Formula, Space group, Functional, Average volume per atom [Å³ per atom], experimental value
BiO(IO3), P21/c, r²SCAN+rVV10, 14.8, "BiO(IO3) (Pca21): volume 14.96 Å³/atom (296 K, diffraction)"
potassium dichloroiodate, No. 61, r²SCAN+rVV10, 31.6, KICl2 (P21/c): volume 33.47 Å³/atom (diffraction)
Ho2RhCu2, No. 127, r²SCAN, 18.5, -
NaHg2AlBr6, No. 1, r²SCAN+rVV10, 31.5, -
ZrTiS4, No. 10, r²SCAN+rVV10, 21.1, -
CaPb5Sn2, I4/mmm, GGA-PBE, 30.5, -
NbAu2, P6/mmm, r²SCAN, 17.2, volume 16.69 Å³/atom (diffraction)
SrAg, No. 63, GGA-PBE, 32.2, SrAg (Pnma): volume 31.64 Å³/atom (diffraction)
RaH2, P4/nmm, r²SCAN, 20.9, -
NiTiS2, No. 115, r²SCAN, 19.7, -
Cu3TaTe2S2, No. 35, r²SCAN, 23.5, -
Sc2Hf3Ti7N12, No. 123, r²SCAN, 10.4, -